Simulation summary

Task: estimate the hybrid DFT (HSE06) result for triclinic Hg7InS6Cl5 (P-1).
Answer: unit cell dimension a 7.621 Å, unit cell dimension b 10.908 Å, c-axis lattice parameter 14.108 Å, unit-cell parameter α 110.27 deg, interaxial angle β 106.94 deg and interaxial angle gamma 91.23 deg

Q: What does r²SCAN+D3 give for xenotime terbium phosphate?
A: The unit cell dimension a is 6.901 Å and the c-axis lattice parameter is 6.034 Å.
As measured, it has a = 6.941, c = 6.07 Å (diffraction).

Task: estimate the rev-vdW-DF2 result for rock-salt lithium bromide (Fm-3m).
Answer: unit cell dimension a 5.460 Å
As measured, LiBr (Fm-3m) has a = 5.5 Å (rock-salt, powder X-ray diffraction).

Task: estimate the vdW-DF2 result for In2BP3O12 (P63/m).
Answer: unit cell dimension a 8.343 Å and c-axis lattice parameter 7.955 Å
In experiments on it, a = 8.17, c = 7.737 Å (293 K, diffraction).

Task: estimate the r²SCAN+D3 result for Heusler Fe2MnSi.
Answer: unit cell dimension a 5.545 Å
As measured, it has a = 5.664 Å (L2_1 full Heusler, 300 K, powder XRD).

Task: estimate the vdW-DF-cx result for braunite (Mn7SiO12).
Answer: unit cell dimension a 9.428 Å and c-axis lattice parameter 18.575 Å
Experimentally, it has a = 9.427, c = 18.695 Å (diffraction).

Q: What does HSEsol give for NbSbO4 (Pna21)?
A: The unit cell dimension a is 5.505 Å, the unit cell dimension b is 4.891 Å and the c-axis lattice parameter is 11.763 Å.
In experiments on it, a = 5.557, b = 4.932, c = 11.795 Å (diffraction, on the paper's own axes).

Task: estimate the B3LYP result for tetragonal YVO4 (yttrium orthovanadate) (I4_1/amd).
Answer: unit cell dimension a 7.176 Å and c-axis lattice parameter 6.322 Å
Experimentally, YVO4 (I41/amd) has a = 7.123, c = 6.292 Å (zircon type).